1. rhombohedral calcium stannate (CaSnO3) (space group R-3), Ga incorporated on the Sn sublattice, 25% Ga: DFT-HSE06 calculated widest gap in the density of states around EF 4.432 eV, calculated E_LUMO − E_HOMO 0.059 eV, total spin magnetic moment of the cell 1 μ_B, largest atomic spin magnetic moment 0.198 μ_B [experiment: undoped CaSnO3 (R-3): band gap = 4.4 eV (powder, optical absorption)]
2. cubic cadmium hexafluorozirconate (CdZrF6) (space group Fm-3m): DFT-r2SCAN a 8.464 angstrom
3. rhombohedral MgCrO3 (space group R-3), (10-11) surface plane, 8.2 Å film: DFT (LDA) (remark: doubtful: the gap is so narrow that the bands may be crossed or inverted) calculated band-gap energy 0.1 eV
4. Ta2NbWC2 (space group P3m1): DFT-PBEsol density of states N(E) averaged over approximately EF ± 0.4 eV 0.336 states/eV per atom
5. CaMg5Cu2 (space group Immm), (010) surface, 4.1 Å film: DFT-PBEsol workfunction 3.2 eV
6. Ta2MoGa (space group P4/mmm): PET-MAD-S 1.6 (machine-learned potential) bulk modulus B 166 GPa
7. tetragonal Sc3Rh2Ag (space group P4/mmm), neutral Sc vacancy (13-fold site), 24-atom cell: vdW-DF3-opt2 density of states N(E) averaged over approximately EF ± 0.4 eV 0.608 states/eV per atom
8. KCuCl2, (11-20) slab, about 10 Å thick (on the ordered crystal's own axes), with Cs for the outermost K: vdW-DF2 electron affinity (EA) 2.5 eV
9. trigonal HgZn2Se2Te (space group P3m1): Stillinger-Weber (force field) average volume per atom 26 A^3/atom
10. MgNi5 (space group Cmmm), (010) surface, 10.7 Å film: DFT-r2SCAN avg. NN distance rNN 2.474 angstrom, vertical distance between the film's topmost and bottommost nuclei 8.976 angstrom, minimum distance between any two atoms 2.429 angstrom
11. VSn2 (space group I4/mcm): HSE12s density of states N(E) averaged over approximately EF ± 0.2 eV 0.556 states/eV per atom
12. monoclinic BaCaPdO3 (space group C2/c): MACE-MPA-0 (machine-learned potential) (remark: doubtful: the cell and its end members may not have kept one structure) E_mix (ref. Ba2PdO3 and Ca2PdO3, both Immm) 77.72 meV per atom
13. monoclinic Ru4IrRh3Co6 (space group Pm): DFT-PBEsol ρ_calc 12.02 g/cm3, avg. NN distance rNN 2.535 angstrom, a 4.539 angstrom, lattice parameter b 2.621 angstrom, unit cell dimension c 14.70 angstrom, interaxial angle β in the conventional cell 95.92 degrees
14. tetragonal Sr2CaAu4Ga3 (space group P-4m2), neutral Sr vacancy, 30-atom cell, from the pure elements: r2SCAN+SOC (remark: doubtful: it includes the strain energy of another functional's geometry) defect formation enthalpy ΔHf 2.8 eV
15. SrAuBi2, (100) slab, about 7 Å thick (on the ordered crystal's own axes): DFT (LDA) calculated band-gap energy 0.0 eV
16. tetragonal LaRu2GeSi (space group I4mm), (1 0 0) surface plane, 4.2 Å film: DFT-r2SCAN surface energy 2.0 J m-2
17. monoclinic LiCO2 (space group P2_1/c): r2SCAN0 calculated widest gap in the density of states around EF 6.687 eV, calculated E_LUMO − E_HOMO 6.687 eV
18. tetragonal MnRh5In4 (space group P4/mmm), (1 1 0) surface plane, 8.9 Å film: DFT-r2SCAN surface energy 1.4 J m-2
19. tetragonal BaZn2AlSn (space group I4mm), (1 0 0) surface plane, 11.5 Å film: HSE12+SOC calculated band-gap energy 0.0 eV
20. orthorhombic Co6Al5Ge (space group Cmmm), (0 1 0) surface plane, 12.0 Å film: DFT-PBEsol workfunction 4.9 eV
21. hexagonal YAuSi (space group P6_3mc): DFT-PBEsol density of states N(E) averaged over approximately EF ± 0.4 eV 0.462 states/eV per atom
22. AgF (space group P63/mmc), (10-10) surface, 7.9 Å film: DFT-PBEsol density of states N(E) averaged over approximately EF ± 0.2 eV 0.194 states/eV per atom
23. tetragonal Pt4Ni (space group I4/m): DFT-r2SCAN net magnetic moment μ 0.5 μB/atom
24. tetragonal Pd6CuGa (space group P4/mmm), neutral interstitial C atom, 32-atom cell, from the pure elements: r2SCAN+rVV10 defect formation enthalpy ΔHf 1.7 eV
25. tetragonal Ca2Pd4Ga3Si (space group P-4m2), Pt incorporated on the Pd sublattice (site 1 of 3), 25% Pt: DFT-r2SCAN a 4.301 angstrom, unit cell dimension c 10.03 angstrom, average nearest-neighbor distance at the 4-coordinate dopant site 2.507 angstrom, change in cell volume per atom 0.831 %
26. monoclinic Ba4Bi2S (space group C2/m), (0 1 0) surface plane, 9.6 Å film: r2SCAN+SOC E_vac − E_VBM 2.1 eV
27. SrHfPt (space group P4/nmm), (100) surface, 9.3 Å film: MS0 workfunction 3.0 eV
28. orthorhombic Hf3CuC (space group Cmcm), (1 1 0) surface plane, 12.6 Å film: DFT-r2SCAN density of states N(E) averaged over approximately EF ± 0.2 eV 0.572 states/eV per atom
29. In2Ga3P3S3 (space group Pm), neutral Ga vacancy (next to 4 P), 33-atom cell, from the pure elements: SevenNet-0+D3(BJ) (machine-learned potential) defect formation enthalpy ΔHf 2.6 eV
30. orthorhombic TaNbPd4 (space group Cmmm): PET-OMAD-S (machine-learned potential) average volume per atom 16 A^3/atom
31. rhombohedral Mg3TiRh4 (space group R-3m), (11-20) surface plane, 10.9 Å film: BEEF-vdW (remark: doubtful: it includes the strain energy of another functional's geometry) surface energy 1.7 J m-2
32. Ag4Cu, (001) slab, about 11 Å thick ({103} on the underlying tetragonal axes), with Zn for the outermost Ag: BEEF-vdW calculated band-gap energy 0.0 eV